Calculated properties

Calculations on BaCd2P2 (P-3m1) (-0.8% biaxial strain in the (0001) plane) with PBE yield an energy relative to the unstrained structure of 1.191 meV/atom and a mean in-plane stress (negative in compression) of -0.908 GPa. With PBE, we obtain for AlCu2InO4 (P2/m) a hole effective mass (harmonic mean over directions) of 1.238 m0. With r2SCAN, we obtain for Ag2InNi (P3m1) (8 GPa) a computed E_g of 0.00 eV. With r2SCAN, we obtain for Ge2Si (I-4m2) (+2% biaxial strain in the (001) plane) a volume of 22.3 Å3/atom. Calculations on sodium monoxide (Na2O) (Pn-3m) with PBEsol (remark: without LO-TO splitting) yield a highest phonon wavenumber at q = 0 (without LO–TO splitting) of 432 1/cm. Calculations on HfSiC2 (P3m1) (P3m1 order with 25% unlike pairs) with PBE yield a unit-cell parameter a of 3.319 Å, a cell length c of 11.12 Å, a density of 7.219 g cm⁻³ and a ⟨d_NN⟩ of 1.992 Å. With PET-OMAD-S (machine-learned potential), we obtain for Al2GaN4Y (P-42m) a stiffness matrix element C44 of 53.62 GPa. Calculations on HgMg3O4 (Cm) with r2SCAN (remark: doubtful: it includes the strain energy of another functional's geometry) yield a formation energy from the elements of -2.21 eV per atom. Calculations on B1 baria with LDA (remark: without LO-TO splitting) yield a highest phonon wavenumber at q = 0 (without LO–TO splitting) of 125 1/cm. In the lab, it shows a highest zone-centre phonon of 146 cm⁻¹ (infrared TO mode). With r2SCAN, we obtain for Ta2O5 (I4/mmm) (remark: doubtful: it includes the strain energy of another functional's geometry) a formation energy from the elements of -2.90 eV per atom. When Ta2O5 (β, orthorhombic) is measured, the formation enthalpy is -2045.3 kJ/mol. Calculations on AsIn2Sb (P-4m2) with PBE+D3 (remark: without LO-TO splitting) yield a highest phonon wavenumber at q = 0 (without LO–TO splitting) of 193 1/cm. Calculations on CdHgS2 (P3m1) ((10-10)-plane biaxial strain: -2.4%) with PBEsol (remark: without LO-TO splitting) yield a highest phonon wavenumber at q = 0 (without LO–TO splitting) of 298 1/cm. Calculations on FePO4 (P6422) with HSE06 (remark: not the ground state) yield a magnetization M of 0.83 μ_B/atom. With SevenNet-0 (machine-learned potential), we obtain for Mo7W (Im-3m) a volume of 16.0 Å3/atom. Calculations on L12 LaPd3 (Pm-3m) with PBEsol (remark: without LO-TO splitting) yield a highest phonon wavenumber at q = 0 (without LO–TO splitting) of 160 1/cm. Calculations on ScYGaN3 (Cm) with SevenNet-l3i5 (machine-learned potential) yield a volume of 14.4 Å3/atom.